First-principles data

| formula | symmetry | case | expt. | theory | result |
|---|---|---|---|---|---|
| CuZnO2 | P-6m2 | - | - | GGA-PBE | density of electronic states g(E) within roughly 0.2 eV on either side of the Fermi level 0.530 states/eV per atom; ⟨vF⟩ 2.829 10⁵ m/s; spin polarisation near the Fermi level 7.37 %; highest spin magnetic moment among all atomic sites 0.088 Bohr magnetons |
| Pb2Mo3C3Sn2 | P3m1 | - | - | r²SCAN | density of electronic states g(E) within roughly 0.2 eV on either side of the Fermi level 0.456 states/eV per atom |
| GeSi6C | Pm | +2% biaxial strain in the (010) plane | - | GFN1-xTB (tight binding) | density of electronic states g(E) within roughly 0.2 eV on either side of the Fermi level 0.144 states/eV per atom; strain energy per atom 8.843 meV per atom; ⟨σ∥⟩ (tension positive) 3.604 GPa |
| Nb3W2Mo2 | Fmm2 | +1.5% biaxial strain in the (001) plane | - | GGA-PBEsol | density of electronic states g(E) within roughly 0.2 eV on either side of the Fermi level 0.645 states/eV per atom; strain energy per atom 6.815 meV per atom; ⟨σ∥⟩ (tension positive) 4.890 GPa |
| Pd | - | - | shear modulus = 50 GPa (fcc, 293 K), Young's modulus = 115 GPa (fcc, 293 K, static), C11 = 227.1 GPa (single crystal, 300 K), C12 = 176.04 GPa (single crystal, 300 K) | GGA-PBEsol | density of electronic states g(E) within roughly 0.2 eV on either side of the Fermi level 2.233 states/eV per atom; ⟨vF⟩ 2.965 10⁵ m/s; arithmetic mean of the Voigt and Reuss shear moduli 52.71 GPa; Hill Young's modulus EH 145.7 GPa; c11 245.2 GPa; c12 185.5 GPa |
| ScTaInAs | Pmmn | - | - | GGA-PBEsol | density of electronic states g(E) within roughly 0.2 eV on either side of the Fermi level 0.511 states/eV per atom |
| TiTa | Cmmm | - | - | GGA-PBE | density of electronic states g(E) within roughly 0.2 eV on either side of the Fermi level 1.734 states/eV per atom; ⟨vF⟩ 3.603 10⁵ m/s |
| Si2CGe | Pm | - | - | GFN1-xTB (tight binding) | density of electronic states g(E) within roughly 0.2 eV on either side of the Fermi level 0.056 states/eV per atom |